compound; symmetry; system; theory; result; experimental value
MoZn5; P-62m; -; HSE06; volume per atom 14.7 Å3/atom; -
tetragonal CoRuNi₄Zn₂C₂; I4/mmm; -; PBEsol; volume per atom 10.6 Å3/atom; -
NaCl-type InAs; -; -; PET-OMAD-S (machine-learned potential); E_f -0.06 eV per atom; InAs (F-43m): formation enthalpy -58.6 kJ/mol, or -0.304 eV/atom (298 K)
monoclinic ordered Hg₀.₄Zn₀.₆Se₀.₆Te₀.₄; Cm; -; HSE06; theoretical minimum direct energy gap 0.865 eV; -
rhombohedral LaH₂I; R-3m; -; r2SCAN+D3(BJ); "isotropic shear modulus μ (Hill approximation) 20.12 GPa; Hill-averaged Young's modulus 49.87 GPa; elastic modulus C11 101.4 GPa; elastic modulus C12 26.03 GPa; elastic modulus C13 7.54 GPa"; -
tetragonal MgSc₃Pt₂; P4/mmm; -; optB88-vdW; volume per atom 19.2 Å3/atom; -
MoO3-II; P21/m; +1.5% shear strain between [100] and [010]; LDA; theoretical energy gap 1.86 eV; unstrained MoO3 (orthorhombic alpha-MoO3, Pnma): band gap 3.2 eV
tetragonal V₂NbCu₃; P4/mmm; on the lattice of V2NbIr3; HSE06; "near-Fermi-level density of states (DOS, window half-width ≈ 0.2 eV) 0.792 states/eV per atom; isotropic shear modulus μ (Hill approximation) 39.95 GPa; Hill-averaged Young's modulus 108.7 GPa; elastic modulus C11 172.7 GPa; elastic modulus C12 84.82 GPa; elastic modulus C13 125.8 GPa"; -